First-principles data

HSE06+D3(BJ) gives the neutral point defect H$_{\mathrm{i}}$ in NbWS$_{4}$ (No. 1) (36-atom cell) a DOS near E$_{F}$ (about ±0.4 eV) of 0.271 states/eV per atom.

GGA-PBEsol predicts that Ga$_{6}$P$_{2}$AsSb$_{3}$ (No. 1) has a computed HOMO-LUMO energy gap ΔE$_{HL}$ of 0.000 eV.

r2SCAN+SOC gives the neutral point defect Sr$_{\mathrm{i}}$ in SrRu$_{2}$IrGa$_{4}$ (No. 166) (32-atom cell) a DOS near E$_{F}$ (about ±0.4 eV) of 0.497 states/eV per atom.

mBEEF predicts that the neutral point defect V$_{\mathrm{Ca}}$ (8-fold site) in Ca$_{4}$Ag$_{3}$Ge (No. 166) (32-atom cell, from the pure elements) (remark: doubtful: it includes the strain energy of another functional's geometry) has an E$_{f}$ of 1.6 eV.

GGA-PBEsol gives the (100) stannite Cu$_{2}$HgSiTe$_{4}$ surface (No. 121) (15.2 Å film) a ⟨d$_{NN}$⟩ of 2.603 angstrom, a geometric slab thickness excluding atomic radii of 15.34 angstrom and a shortest interatomic distance d$_{min}$ of 2.489 angstrom.

HSE06+D3 gives a 2D form of 4H-CdBr$_{2}$ (1 layer) a computed band-gap energy of 4.5 eV. Measurements on bulk CdBr2 (R-3m) find a band gap of 4.47 eV.

PBEsol+DMFT predicts that Nb2B (Pnnm) has a largest persistent d-electron local moment in the paramagnet of 0.098 μ_B, a largest instantaneous d-shell moment m$_{inst}$ of 1.714 μ_B and an effective mass enhancement of 1.105.

TM predicts that a two-dimensional structure of HfTaS3Se (Pm, no. 6) (2 layers) has a DOS near E$_{F}$ (about ±0.2 eV) of 0.384 states/eV per atom.

vdW-DF2 gives the neutral point defect Ta$_{\mathrm{Ge}}$ (site 1 of 2) in YGe$_{2}$TaO$_{8}$ (No. 82) (24-atom cell) a computed width of the largest electronic gap close to E$_{F}$ of 3.378 eV and a computed HOMO-LUMO energy gap ΔE$_{HL}$ of 0.000 eV.

TASK predicts that iridium(III) iodide (#12) has a computed band-gap energy of 1.7 eV. In experiments on IrI3 (C2/m), the band gap is 1.49 eV (powder, 295 K, diffuse reflectance).

r2SCAN+rVV10 gives Pb substituting for Ru in B2 RuAl (Pm-3m) (1 in 16) a ΔE$_{sub}$ of 2.1 eV.

WC gives the (010) Te surface (No. 19) (17.0 Å film) a VBM depth below vacuum of 4.6 eV. Experiment gives Te (P3121) an ionisation energy of 4.9 eV (sum of gap and electron affinity).

HSE06 gives the (100) LaRhSn$_{3}$ surface (No. 107) (4.7 Å film) (remark: doubtful: it includes the strain energy of another functional's geometry) a surface energy γ of 0.9 J/m2.

HISS predicts that the (100) Y$_{2}$ScGe$_{2}$ surface (No. 127) (10.9 Å film) has a DOS near E$_{F}$ (about ±0.2 eV) of 0.617 states/eV per atom.

r2SCAN+rVV10 predicts that the neutral point defect V$_{\mathrm{Fe}}$ (site 2 of 2) in LiFeO$_{3}$ (No. 1) (30-atom cell, from the pure elements) (remark: not the ground state; doubtful: it includes the strain energy of another functional's geometry) has an E$_{f}$ of 10.4 eV.

r²SCAN predicts that the point defect Cl$_{\mathrm{Te}}$ (site 1 of 2) in BaIn$_{2}$Te$_{4}$ (No. 66) (1 in 16) has a computed width of the largest electronic gap close to E$_{F}$ of 1.246 eV and a computed HOMO-LUMO energy gap ΔE$_{HL}$ of 0.000 eV.

optB88-vdW gives the point defect Au$_{\mathrm{Ti}}$ in Ruddlesden–Popper Sr$_{3}$Ti$_{2}$O$_{7}$ (1 in 8) (remark: doubtful) a total magnetic moment per cell of 0.111 μ_B and a largest atomic spin magnetic moment of 0.048 μ_B.

rVV10 gives a 2D form of InSbSSe$_{2}$ (No. 156) (2 layers) an energy of cleavage of 0.4 J/m2.

r2SCAN+rVV10 gives Co$_{2}$Ni$_{2}$Cu$_{3}$ (No. 160) (remark: doubtful: it includes the strain energy of another functional's geometry) a formation energy per atom of 0.0 eV per atom.

HISS predicts that NiAs-type CoSb (No. 194) has a DOS near E$_{F}$ (about ±0.4 eV) of 0.478 states/eV per atom.

r2SCAN+D3(BJ) predicts that Cl substituting for Se (site 1 of 5) in Hf4TaSe10 (P-3m1) (1 in 40) has a DOS near E$_{F}$ (about ±0.4 eV) of 0.250 states/eV per atom.

GGA-PBEsol predicts that Mg$_{3}$ZnSi$_{4}$N$_{8}$ (No. 1) has a formation energy per atom of -1.2 eV per atom.

vdW-DF2 predicts that Ta substituting for Zr (site 3 of 3) in HfZr5P6 (C2/m) (1 in 15) has a DOS near E$_{F}$ (about ±0.4 eV) of 0.530 states/eV per atom.

LDA gives the point defect Sc$_{\mathrm{Ta}}$ in TiAl3-type TaPd$_{3}$ (20% Sc) a DOS near E$_{F}$ (about ±0.4 eV) of 0.422 states/eV per atom.

MACE-MPA-0 (machine-learned potential) gives CoPdGe$_{2}$Si$_{2}$ (No. 160) a lowest Γ-point phonon frequency excluding acoustic modes (imaginary reported as negative) of 59.20 cm-1.

r²SCAN gives ScPtPdNi (Pmmm) a DOS near E$_{F}$ (about ±0.4 eV) of 0.602 states/eV per atom, a spin polarisation in the vicinity of the Fermi level of -52.73 % and a largest atomic spin magnetic moment of 0.538 μ_B.

HSE06 predicts that the (010) Sc$_{4}$N$_{2}$Se$_{3}$ surface (No. 12) (7.3 Å film) has an electron affinity of 2.9 eV.

LDA predicts that the (110) Sc$_{2}$AgGa surface (No. 123) (11.7 Å film) (remark: doubtful: it includes the strain energy of another functional's geometry) has a surface energy γ of 1.4 J/m2.

WC gives MgCoPd$_{6}$ (No. 123) a DOS near E$_{F}$ (about ±0.4 eV) of 1.103 states/eV per atom, a spin polarisation in the vicinity of the Fermi level of -32.68 % and a largest atomic spin magnetic moment of 2.049 μ_B.

r2SCAN+SOC gives the (311) face of damiaoite (PtIn$_{2}$) (7.7 Å film) an electron work function of 4.4 eV.

r2SCAN+rVV10+SOC gives NbPo2H (R3m) a CBM effective mass of 0.43 m_e.

r²SCAN gives Ga4AlPSb4 (Imm2) an a-axis lattice constant of 4.248 angstrom, a lattice parameter b of 4.255 angstrom and a lattice constant c of 29.91 angstrom.